Calculated properties

## ScSnTe (P4/nmm, #129)
HSE06 results
lowest optical phonon frequency at Γ (imaginary shown as negative): -29.11 cm^-1

## ScIrRhGa (F-43m)
WC results
lowest optical phonon frequency at Γ (imaginary shown as negative): 162.0 cm^-1

## BaBi2O4 (C2/m, #12)
r2SCAN+D3(BJ) results
lowest optical phonon frequency at Γ (imaginary shown as negative): 36.88 cm^-1

## In5As4Sb (I-4m2, #119), uniaxial strain ε = +2.4% along [001]
SOGGA results
lowest optical phonon frequency at Γ (imaginary shown as negative): 34.49 cm^-1

## Fe5Al3 (Im-3m)
MACE-MPA-0 (machine-learned potential) results
lowest optical phonon frequency at Γ (imaginary shown as negative): 90.02 cm^-1

## LiMoOsAl (F-43m)
LDA results
lowest optical phonon frequency at Γ (imaginary shown as negative): 197.8 cm^-1

## GeCl3 (R-3), on the lattice of SiCl3
rVV10 results
lowest optical phonon frequency at Γ (imaginary shown as negative): 42.15 cm^-1

## GeSnS2 (Amm2, #38)
LDA results
lowest optical phonon frequency at Γ (imaginary shown as negative): -140.7 cm^-1

## InGa2Al3Sb6 (P3m1, #156), biaxial ε∥ = -1%, (11-20) plane
PET-MAD-S 1.6+D3(BJ) (machine-learned potential) results
lowest optical phonon frequency at Γ (imaginary shown as negative): 26.65 cm^-1

## chalcopyrite CuInTe2
r2SCAN results
lowest optical phonon frequency at Γ (imaginary shown as negative): 51.28 cm^-1
directionally averaged lattice thermal conductivity κL at room temperature: 7.874 W/(m K)
κph(300 K) perpendicular to the c axis: 7.913 W/(m K)
orientation-averaged phonon thermal conductivity at room temperature for isotopically pure material: 7.973 W/(m K)
lab value: thermal conductivity = 4.4 W/(m K) (polycrystal, 98% dense, 300 K, absolute steady-state method), thermal conductivity = 5.9 W/(m K) (300 K, less the electrons' part, lattice part)

## SrH2CaO2BrCl (Cm, #8)
MACE-MPA-0 (machine-learned potential) results
lowest optical phonon frequency at Γ (imaginary shown as negative): 59.40 cm^-1

## Rb2Mg2PSb (P4mm, #99)
PET-MAD-S 1.6 (machine-learned potential) results
lowest optical phonon frequency at Γ (imaginary shown as negative): 64.61 cm^-1
directionally averaged lattice thermal conductivity κL at room temperature: 2.534 W/(m K)
κph(300 K) perpendicular to the c axis: 3.272 W/(m K)
c-axis lattice thermal conductivity at room temperature: 1.057 W/(m K)
orientation-averaged phonon thermal conductivity at room temperature for isotopically pure material: 2.573 W/(m K)

## LiYTeSe (R3m, #160)
LDA results
lowest optical phonon frequency at Γ (imaginary shown as negative): 106.4 cm^-1
relative permittivity εr (electronic contribution, averaged over directions): 8.700
orientationally averaged refractive index in the long-wavelength limit: 2.950
double refraction (ne − no): -0.328

## Ca4AsP11 (P1, #1), +2% biaxial strain in (100), no Poisson relaxation
PBEsol results
lowest optical phonon frequency at Γ (imaginary shown as negative): 48.15 cm^-1

## SnSe (R-3m, #166), lattice parameters set to GeSe values
BEEF-vdW results
remark: doubtful: it relaxed to a cell whose proportions differ from the given one's by over 8%
lowest optical phonon frequency at Γ (imaginary shown as negative): 43.58 cm^-1

## Cd3HgS2Te2 (P3m1, #156)
PET-OMat-S (machine-learned potential) results
lowest optical phonon frequency at Γ (imaginary shown as negative): 18.06 cm^-1

## GaScIn2N4 (I4/mmm, #139), at a pressure of 8 GPa
PBEsol results
lowest optical phonon frequency at Γ (imaginary shown as negative): -84.37 cm^-1

## CoCuPd8 (Cmmm), at 3 GPa
r2SCAN results
lowest optical phonon frequency at Γ (imaginary shown as negative): 88.06 cm^-1

## MnFe2Ga3 (Cmmm, #65)
PET-OMat-S (machine-learned potential) results
lowest optical phonon frequency at Γ (imaginary shown as negative): 92.80 cm^-1

## Ge3O4 (P2_1/c, #14), uniaxial strain ε = -0.75% along [001]
rVV10 results
lowest optical phonon frequency at Γ (imaginary shown as negative): 95.95 cm^-1

## YZnGa (P6_3mc, #186), at a pressure of 4 GPa
PBEsol results
lowest optical phonon frequency at Γ (imaginary shown as negative): 120.1 cm^-1

## Mg4Te3O (P-43m, #215)
HSE06 results
lowest optical phonon frequency at Γ (imaginary shown as negative): 57.96 cm^-1

## Nb3Ni (Pm-3n, #223)
r2SCAN results
lowest optical phonon frequency at Γ (imaginary shown as negative): 119.6 cm^-1

## HgSnSe (Cmme, #67)
r2SCAN+rVV10 results
lowest optical phonon frequency at Γ (imaginary shown as negative): -48.62 cm^-1